| formula | symmetry | system | method | remark | average volume per atom [Å^3/atom] | experimental value |
|---|---|---|---|---|---|---|
| TlMgYCl6 | P312 | - | B3PW91 | - | 32 | - |
| L10 VPt | - | uniaxial strain ε = +2% along [001] | PBEsol+D3(BJ)-ATM | - | 14 | unstrained VPt (P4/mmm): volume = 14.08 Å³/atom (diffraction) |
| SrCaAuSb | F-43m | -0.75% uniaxial strain along [100] | DFT (r2SCAN) | - | 28 | - |
| CdAl2O4 | P-42m | - | DFT (r2SCAN) | - | 13 | - |
| Li2HfI6 | R-3 | - | r²SCAN+D3(BJ) | - | 34 | - |
| Au2Ag8InSb | C2/m | at 2.5 GPa | HSE12 | - | 18 | - |
| TiPt2Se5Te | Cm | - | r²SCAN+D3(BJ) | - | 23 | - |
| V2Ru3In | P4/mmm | - | SG4 | - | 14 | - |
| ilmenite CdSnO3 | R-3 | - | DFT-PBEsol | - | 13 | - |
| WN | Pnma | - | DFT (r2SCAN) | - | 10 | WN (P-6m2): volume = 10.23 Å³/atom (diffraction) |
| YGaH6 | R-3m | - | PET-MAD-S 1.6 (machine-learned potential) | - | 8 | - |
| GaHCl | I4/mmm | - | WC | - | 24 | - |
| L12 NbCo3 | Pm-3m | - | MS1 | - | 12 | - |
| CoPtGe2Si2 | R-3m | - | rev-vdW-DF2 | - | 16 | - |
| HfTiNbN3 | I4mm | under 3 GPa pressure | DFT-PBEsol | - | 10 | - |
| ordered YTiSi0.25Ge0.75 | I4mm | - | DFT (r2SCAN) | - | 21 | - |
| Cu2MnGeSe3Te | Cm | - | DFT-PBEsol | - | 23 | - |
| TaAs2 | C2/m | - | DFT (r2SCAN) | - | 18 | - |
| LiGaO2 | I-42d | - | DFT (r2SCAN) | - | 11 | LiGaO2 (Pna21): volume = 10.75 Å³/atom (diffraction) |
| YSc3O8 | Cm | +1.6% biaxial strain parallel to (010) | SevenNet-l3i5 (machine-learned potential) | - | 12 | - |
| Ba2Cd2P2O | I4/mmm | - | MACE-MPA-0 (machine-learned potential) | - | 25 | - |
| Rb2ZnCl4 | I4/mmm | - | PET-MAD-S 1.6 (machine-learned potential) | - | 28 | Rb2ZnCl4 (Pnma): volume = 30.21 Å³/atom (diffraction) |
| ScPd2Ga2 | P-3m1 | - | DFT (LDA) | - | 17 | - |
| Ba2HfMnO6 | Fm-3m | - | HISS | not the ground state | 13 | - |